Calculated properties

According to r2SCAN, CsRb₂LuTa₂O₈ (space group P-3m1) has an average volume per atom of 19.1 A^3/atom.

At the r2SCAN level, Nb₂PtC (space group P6₃/mmc) shows an average volume per atom of 14.3 A^3/atom.

At the r2SCAN level, Li₆GeO (space group R-3m) shows an average volume per atom of 14.0 A^3/atom.

At the PBE level, Cs2CrO4 (space group C2/m) shows an average volume per atom of 22.9 A^3/atom. Experiment gives Cs2CrO4 (Pnma) a volume of 20.71 Å³/atom (diffraction).

At the r2SCAN+rVV10 level, 1T-TiS2 (space group P-3m1) shows an average volume per atom of 19.3 A^3/atom. When it is measured, the volume is 19.14 Å³/atom (diffraction).

At the PBE level, thortveitite-type In2Ge2O7 (space group C2/m) shows an average volume per atom of 13.5 A^3/atom. Measurements on it find a volume of 12.54 Å³/atom (diffraction).

According to r2SCAN+rVV10, wurtzite-stannite Li₂CdGeS₄ has an average volume per atom of 21.0 A^3/atom. When it is measured, the volume is 21.10 Å³/atom (296 K, diffraction).

According to r2SCAN, LiYZn₂Si₂ (space group P-3m1) has an average volume per atom of 16.9 A^3/atom.

At the r2SCAN level, MnTiN₂ (space group P3m1) shows an average volume per atom of 10.6 A^3/atom.

According to HSE06, Zn₄SeS₃ (space group P-43m) has an average volume per atom of 20.7 A^3/atom.

At the r2SCAN level, RbCu(SO4)2 (space group P321) shows an average volume per atom of 14.2 A^3/atom.

According to r2SCAN+rVV10, K₂CuFeCl₆ (space group P2₁) has an average volume per atom of 22.8 A^3/atom.